YAgCuIn (F-43m, cubic); r2SCAN; a-axis length: 6.789 angstrom; D_calc: 7.962 g cm⁻³; average nearest-neighbor distance ⟨d_NN⟩: 2.940 angstrom; shortest interatomic distance d_min: 2.940 angstrom
antimony selenide (P21/m, monoclinic), As_Se (site 3 of 3), 1 in 24; r2SCAN (remark: doubtful: the cells may differ in a second way, such as a distortion that only some of them made, so their differences needn't come from the stated change); a-axis length: 6.723 angstrom; unit cell dimension b: 4.036 angstrom; cell length c: 11.26 angstrom; mean dopant-site bond length (CN = 5): 2.923 angstrom; atomic volume change ΔΩ/Ω_0: 1.563 %
MgCd2Hg2Te5 (Cm, monoclinic), Au_Cd (site 2 of 2), 1 in 6; r2SCAN; a-axis length: 15.32 angstrom; unit cell dimension b: 4.625 angstrom; cell length c: 11.26 angstrom; mean dopant-site bond length (CN = 4): 2.730 angstrom; atomic volume change ΔΩ/Ω_0: -1.173 %
Ti5Si4 (P41212, tetragonal), Al_Si (site 2 of 2), 1 in 16; r2SCAN; a-axis length: 6.705 angstrom; cell length c: 12.17 angstrom; mean dopant-site bond length (CN = 9): 2.690 angstrom; atomic volume change ΔΩ/Ω_0: 0.746 %
TiNb2As (I-4, tetragonal); r2SCAN; a-axis length: 10.28 angstrom; cell length c: 5.150 angstrom; D_calc: 7.528 g cm⁻³; average nearest-neighbor distance ⟨d_NN⟩: 2.602 angstrom; shortest interatomic distance d_min: 2.594 angstrom
purple plague (AuAl2), Cd_Al, 1 in 16; r2SCAN; a-axis length: 6.041 angstrom; mean dopant-site bond length (CN = 4): 2.718 angstrom; atomic volume change ΔΩ/Ω_0: 1.741 %
ordered SnS0.75Se1.25 (P3m1, trigonal), P_Se (site 2 of 5), 1 in 15; r²SCAN+D3(BJ); a-axis length: 3.775 angstrom; cell length c: 24.13 angstrom; mean dopant-site bond length (CN = 3): 2.575 angstrom; atomic volume change ΔΩ/Ω_0: -0.760 %
V2W (Fd-3m, cubic), Fe_W, 25% Fe; PBEsol; a-axis length: 6.876 angstrom; mean dopant-site bond length (CN = 16): 2.873 angstrom; atomic volume change ΔΩ/Ω_0: -1.941 %
TaNbCN (R-3m, rhombohedral), Bi_Nb, 1 in 8; r2SCAN; a-axis length: 3.175 angstrom; cell length c: 31.25 angstrom; mean dopant-site bond length (CN = 6): 2.365 angstrom; atomic volume change ΔΩ/Ω_0: 2.823 %
B3 beryllium selenide; r2SCAN; a-axis length: 5.162 angstrom; D_calc: 4.248 g cm⁻³; average nearest-neighbor distance ⟨d_NN⟩: 2.235 angstrom; average distance from Be to its 4 nearest neighbors: 2.235 angstrom; vs expt.: a = 5.139 Å (sphalerite, 298 K), density = 4.315 g/cm³ (sphalerite)
ordered Cd0.8Zn0.2Te (Cm, monoclinic); r2SCAN; a-axis length: 15.16 angstrom; unit cell dimension b: 4.564 angstrom; cell length c: 11.21 angstrom
LaPd9In2 (P4/mmm, tetragonal), Ga_In, 1 in 4; r2SCAN; a-axis length: 4.108 angstrom; cell length c: 11.85 angstrom; mean dopant-site bond length (CN = 12): 2.785 angstrom; atomic volume change ΔΩ/Ω_0: -1.242 %
In3Ga3As2Sb4 (Cm, monoclinic), Si_Ga (site 2 of 3), 16.7% Si; r2SCAN; a-axis length: 14.36 angstrom; unit cell dimension b: 4.426 angstrom; cell length c: 12.38 angstrom; mean dopant-site bond length (CN = 4): 2.517 angstrom; atomic volume change ΔΩ/Ω_0: 0.137 %
Sr2CaZn9 (C2/m, monoclinic); r2SCAN; a-axis length: 9.705 angstrom; unit cell dimension b: 5.605 angstrom; cell length c: 9.264 angstrom; D_calc: 5.652 g cm⁻³; average nearest-neighbor distance ⟨d_NN⟩: 2.776 angstrom; angle between the a and c axes of the conventional cell: 110.4 degrees
LaYCu2 (Fm-3m, cubic), Au_Cu, 1 in 16; r2SCAN; a-axis length: 7.142 angstrom; mean dopant-site bond length (CN = 8): 3.126 angstrom; atomic volume change ΔΩ/Ω_0: 0.809 %
NbAu2 (P6/mmm, hexagonal), Pt_Au, 5.56% Pt; r2SCAN; a-axis length: 4.651 angstrom; cell length c: 2.743 angstrom; mean dopant-site bond length (CN = 11): 2.847 angstrom; atomic volume change ΔΩ/Ω_0: -0.492 %
MnFe2Pt2Ni (P2/m, monoclinic); r2SCAN; a-axis length: 2.801 angstrom; unit cell dimension b: 2.802 angstrom; cell length c: 10.20 angstrom
PbSnS2 (R3m, rhombohedral), Ge_Sn, 1 in 7; r²SCAN+rVV10; a-axis length: 4.007 angstrom; cell length c: 22.34 angstrom; mean dopant-site bond length (CN = 6): 2.847 angstrom; atomic volume change ΔΩ/Ω_0: -1.039 %
L12 Fe3Ga (Pm-3m, cubic); PBEsol; a-axis length: 3.598 angstrom; vs expt.: a = 3.679 Å (diffraction)
KGeTe3 (P-1, triclinic), Sr_K, 1 in 6; r2SCAN; a-axis length: 7.353 angstrom; unit cell dimension b: 7.656 angstrom; cell length c: 8.059 angstrom; mean dopant-site bond length (CN = 7): 3.567 angstrom; atomic volume change ΔΩ/Ω_0: -0.455 %
Zr2TiSn (P4/mmm, tetragonal); r2SCAN; a-axis length: 4.324 angstrom; cell length c: 4.458 angstrom
Cs2CaCd2Te4 (P-1, triclinic), Sr_Cs, 1 in 8; r2SCAN; a-axis length: 4.736 angstrom; unit cell dimension b: 8.798 angstrom; cell length c: 9.011 angstrom; mean dopant-site bond length (CN = 10): 3.912 angstrom; atomic volume change ΔΩ/Ω_0: -1.588 %
Zr7TaC4N4 (Pm, monoclinic), Bi_Zr (site 3 of 7), 1 in 21; r2SCAN; a-axis length: 7.833 angstrom; unit cell dimension b: 3.230 angstrom; cell length c: 7.909 angstrom; mean dopant-site bond length (CN = 6): 2.511 angstrom; atomic volume change ΔΩ/Ω_0: 1.543 %
MnFe8Pt3 (P2/m), Au substituting for Pt (next to 11 Fe and 1 Mn), 1 in 6; PBEsol (remark: not the ground state); a-axis length: 5.144 angstrom; unit cell dimension b: 3.816 angstrom; cell length c: 8.099 angstrom; mean dopant-site bond length (CN = 12): 2.630 angstrom; atomic volume change ΔΩ/Ω_0: 0.957 %
Pb7S5SeTe (Imm2, orthorhombic), P_S (site 5 of 5), 10% P; r2SCAN; a-axis length: 4.279 angstrom; unit cell dimension b: 6.048 angstrom; cell length c: 30.62 angstrom; mean dopant-site bond length (CN = 6): 2.925 angstrom; atomic volume change ΔΩ/Ω_0: -0.239 %
ZrTi2SnS8 (P3m1, trigonal), Cl_S (site 2 of 8), 1 in 24; r²SCAN+D3(BJ); a-axis length: 3.538 angstrom; cell length c: 23.47 angstrom; mean dopant-site bond length (CN = 3): 2.661 angstrom; atomic volume change ΔΩ/Ω_0: -0.316 %
Ga5AlP2As4 (Pmm2, orthorhombic); r2SCAN; a-axis length: 3.957 angstrom; unit cell dimension b: 3.957 angstrom; cell length c: 16.80 angstrom
LaMn2SiN (Cmcm); PBEsol (remark: not the ground state); a-axis length: 3.805 angstrom; unit cell dimension b: 10.63 angstrom; cell length c: 6.941 angstrom; D_calc: 6.879 g cm⁻³; average nearest-neighbor distance ⟨d_NN⟩: 2.096 angstrom; shortest interatomic distance d_min: 1.814 angstrom
Ag3PSe4 (P-43n); r2SCAN; a-axis length: 7.258 angstrom
MgIrZn2 (I4/mmm, tetragonal); r2SCAN; a-axis length: 3.806 angstrom; cell length c: 7.897 angstrom; D_calc: 10.09 g cm⁻³; average nearest-neighbor distance ⟨d_NN⟩: 2.691 angstrom; shortest interatomic distance d_min: 2.691 angstrom
ordered Ba0.75Ca0.25 (C2/m, monoclinic), Sr_Ca, 1 in 8; r2SCAN; a-axis length: 8.794 angstrom; unit cell dimension b: 8.800 angstrom; cell length c: 13.34 angstrom; mean dopant-site bond length (CN = 12): 4.473 angstrom; atomic volume change ΔΩ/Ω_0: 0.788 %
D019 WIr3, Pb_W, 1 in 6; r2SCAN; a-axis length: 5.535 angstrom; cell length c: 4.435 angstrom; mean dopant-site bond length (CN = 12): 2.817 angstrom; atomic volume change ΔΩ/Ω_0: 1.841 %